Computed values

Fe<sub>2</sub>Pt<sub>3</sub>Ni<sub>3</sub> (P-4m2, No. 115) / EAM (force field) (remark: without LO-TO splitting) / highest-frequency Γ mode without LO–TO splitting 261 cm^-1
rhombohedral germanium(II) telluride, -0.5% biaxial strain in the (11-20) plane / DFT-PBE (remark: without LO-TO splitting) / highest-frequency Γ mode without LO–TO splitting 143 cm^-1 [experiment: unstrained GeTe (rhombohedral, R3m): highest zone-centre phonon 122 cm⁻¹ (A1 mode, Raman)]
Te<sub>2</sub>SiO<sub>6</sub> (P2<sub>1</sub>/c, No. 14) / MACE-MPA-0 (machine-learned potential) (remark: without LO-TO splitting) / highest-frequency Γ mode without LO–TO splitting 739 cm^-1
ScInN<sub>2</sub> (P4/mmm, No. 123), -2% uniaxial strain along [110] / DFT-PBEsol (remark: without LO-TO splitting) / highest-frequency Γ mode without LO–TO splitting 500 cm^-1
In<sub>4</sub>Sb<sub>3</sub>P (P-43m, No. 215), +0.75% uniaxial strain along [110] / DFT (LDA) (remark: without LO-TO splitting) / highest-frequency Γ mode without LO–TO splitting 282 cm^-1
WMnB<sub>8</sub> (P2/m, No. 10) / SevenNet-l3i5 (machine-learned potential) (remark: without LO-TO splitting) / highest-frequency Γ mode without LO–TO splitting 933 cm^-1
LiZn2InSe4 (I-42m) / PET-OMAD-S (machine-learned potential) (remark: without LO-TO splitting) / highest-frequency Γ mode without LO–TO splitting 389 cm^-1
γ-InSe (R3m), +3% uniaxial strain along [0001] / PBE+D3(BJ) (remark: without LO-TO splitting) / highest-frequency Γ mode without LO–TO splitting 222 cm^-1 [experiment: unstrained InSe (γ (3R), R3m): highest zone-centre phonon 225 cm⁻¹ (single crystal, A1 nonpolar mode, Raman scattering)]
Zn<sub>2</sub>SSe (P3m1, No. 156), +1.5% biaxial strain in the (0001) plane / DFT-PBEsol (remark: without LO-TO splitting) / highest-frequency Γ mode without LO–TO splitting 327 cm^-1
Cs<sub>2</sub>TiBrI<sub>5</sub> (I4mm, No. 107) / DFT (LDA) (remark: without LO-TO splitting) / highest-frequency Γ mode without LO–TO splitting 241 cm^-1
Fe<sub>3</sub>CoNi<sub>8</sub> (P2/m, No. 10) / MEAM (force field) (remark: without LO-TO splitting) / highest-frequency Γ mode without LO–TO splitting 305 cm^-1
cubic boron nitride / CHGNet 0.3.0 (machine-learned potential) (remark: without LO-TO splitting) / highest-frequency Γ mode without LO–TO splitting 767 cm^-1 [experiment: highest zone-centre phonon 1056 cm⁻¹ (zinc blende (cubic), Raman scattering)]